First-principles data

With r²SCAN0, we obtain for monoclinic cesium metaphosphate (P2₁/c) an E_form of -2.50 eV per atom. When it is measured, the formation enthalpy is -1241 kJ/mol (298.15 K, National Bureau of Standards evaluation).
With DFT-PBEsol, we obtain for monoclinic YTh₃Cr₈Al₆C₆ (Cm) an incompressibility of 138 GPa.